Simulation summary

formula	space group	method	remark	volume [Å³ per atom]	lab value
LuFe2O4	R-3m	DFT-LDA	-	11.3	volume = 12.34 Å³/atom (diffraction)
Fe3Al	Fm-3m	rVV10	-	11.9	-
α-SrTa2O6	-	vdW-DF-cx	-	13.1	volume = 13.12 Å³/atom (diffraction)
barite-type PbSO4	-	PET-MAD (a learned potential that was trained on r2SCAN), at its own relaxed structure and not DFT's	-	13.3	-
Cs2TeI6	Fm-3m	r2SCANh	-	46.4	-
sillenite Bi12GeO20	-	vdW-DF2	-	17.8	volume = 15.82 Å³/atom (diffraction)
KSb5S8	Pc	RPBE	it relaxed far from the starting structure	37.9	-
D022 VAl3	I4/mmm	SCAN	-	14.4	-
Nd3Ni13B2	P6/mmm	optB88-vdW	-	13.3	volume = 13.14 Å³/atom (diffraction)
orthorhombic BaI2	-	PET-OMATPES (a learned potential that was trained on r2SCAN), at its own relaxed structure and not DFT's	-	43.1	volume = 42.18 Å³/atom (diffraction)
A15 V3Si	Pm-3n	AM05	-	12.5	volume = 13.24 Å³/atom (diffraction)
B1 HfN	-	DFT (PBEsol)	-	11.4	volume = 11.53 Å³/atom (diffraction)
Cd4As2I3	Pa-3	rVV10	-	32.4	volume = 30.46 Å³/atom (diffraction)
LaAl	Cmcm	revPBE+D3	-	25.1	-
alunite (KAl3(SO4)2(OH)6)	-	PBE0	-	9.5	volume = 9.32 Å³/atom (diffraction)
Mn5Si3O12 garnet	-	r2SCAN+rVV10	-	10.2	volume = 10.40 Å³/atom (diffraction)
AuGa2	Fm-3m	optB88-vdW	-	20.2	volume = 18.57 Å³/atom (diffraction)
Rb2CuVS4	Fddd	DFT (PBEsol)	-	25.8	volume = 26.55 Å³/atom (293 K, diffraction)
pyrite-type SiP2	-	r2SCAN meta-GGA	-	15.6	volume = 15.36 Å³/atom (diffraction)
rock-salt NbC	Fm-3m	HSE06+D3	-	10.7	volume = 11.16 Å³/atom (diffraction)
LaVO4	P2_1/c	PBE0	-	13.9	volume = 13.90 Å³/atom (293 K, diffraction)
pyrite-type RhSe2	-	revTPSS	-	18.1	volume = 17.84 Å³/atom (diffraction)
Zn2P2S6	C2/m	r2SCAN+D4	-	19.9	-
Cs2TlAgBr6	Fm-3m	r2SCAN+rVV10	-	33.7	-
RbAuCl4	C2/c	vdW-DF2	-	30.8	volume = 29.33 Å³/atom (diffraction)
spinel ZnCo2O4	-	DFT (PBEsol)	-	9.3	-
PrRu4P12	Im-3	optB86b-vdW	-	15.6	-
defect chalcopyrite ZnGa2S4	-	r2SCAN meta-GGA	-	21.0	-
PbSiO3	P2/c	rev-vdW-DF2	-	15.0	volume = 14.93 Å³/atom (diffraction)
orthorhombic GdScO3	-	BEEF-vdW	-	12.9	volume = 12.47 Å³/atom (diffraction)
VCl3	R-3	r2SCAN+rVV10	-	22.9	volume = 22.62 Å³/atom (diffraction)
Li3NiCoMnO6	C2	r2SCAN+D3	-	8.2	-